Calculated properties

Compound & Symmetry & Case & Theory & Remark & Result & expt. \\
\hline
VCr$_{2}$Co$_{4}$Rh & I4/mmm & - & DFT-PBEsol & - & average volume per atom 11.0 Å3/atom & - \\
AlB2-type TiB2 & P6/mmm & Zn substituting for Ti, 1 in 8 & DFT (LDA) & doubtful: it includes the strain energy of another functional's geometry & ΔE$_{sub}$ 5.35 eV & - \\
MgLa$_{2}$Sn$_{9}$ & P4/mmm & neutral V$_{\mathrm{Sn}}$ defect (site 2 of 4), relative to the pure elements, supercell of 24 atoms & r²SCAN+SOC & doubtful: it includes the strain energy of another functional's geometry & formation energy 0.78 eV & - \\
VRuCoSi$_{3}$ & R3m & Pt$_{\mathrm{Ru}}$ defect, 1-in-4 replacement & DFT-r2SCAN & - & density of states N(E) averaged over approximately E$_{F}$ ± 0.4 eV 0.578 states/eV per atom & - \\
Ta$_{5}$Fe & C2/m & - & PET-OMat-S (machine-learned potential) & - & formation energy -0.03 eV per atom & - \\
cesium hexafluoroaurate(V) (CsAuF$_{6}$) & R-3 & - & DFT-r2SCAN & - & unit-cell parameter a 7.866 Å; c-axis length 7.973 Å; mass per unit volume 5.176 g/cm³; mean nearest-neighbour (NN) spacing 2.060 Å; shortest interatomic distance 1.911 Å & a = 7.81 Å (powder XRD) \\
BiTaO4 & P-1 & Cd substituting for Bi (site 1 of 2), 1 in 4 & DFT-r2SCAN & - & calculated max. energy gap near E$_{F}$ 2.957 eV; calculated HOMO-LUMO gap 0.104 eV & undoped BiTaO4 (P-1): band gap = 3.06 eV (powder, UV-vis diffuse reflectance) \\
zinc tin antimonide (ZnSnSb$_{2}$) & I-42d & Mn$_{\mathrm{Sn}}$ defect, 25% Mn doping & WC & doubtful: the moment doesn't fit the electron count, so bands are partly filled on this k-mesh & total spin moment per cell 3.625 Bohr magnetons; largest atomic spin magnetic moment 3.755 Bohr magnetons & - \\
rutile-type silicon(IV) oxide & - & neutral V$_{\mathrm{Si}}$ defect, supercell size: 24 atoms & DFT-r2SCAN & - & mean radial displacement of the defect's first coordination shell (positive outward) 0.116 Å; largest atomic shift in the host crystal 0.140 Å & - \\
Ca$_{3}$MgAg$_{2}$Tl$_{6}$Al$_{3}$ & F222 & - & DFT (LDA) & doubtful: it includes the strain energy of another functional's geometry & mixing energy relative to CaMgTl$_{2}$Al and CaAgTl$_{2}$Al in the I-4m2 structure -0.926 meV/atom & - \\
TiNbTa$_{4}$Ni$_{2}$Al$_{16}$ & Fmm2 & - & SevenNet-0 (machine-learned potential) & - & transverse wave speed c$_{T}$ in a polycrystalline solid 2.226 km/s; Debye temperature (elastic) 300.0 K & - \\
Fe2Pd8Ag & C2/m & - & DFT-r2SCAN & - & longitudinal wave velocity of the polycrystalline aggregate 4.706 km/s; transverse wave speed c$_{T}$ in a polycrystalline solid 2.255 km/s; Debye temperature (elastic) 307.6 K & - \\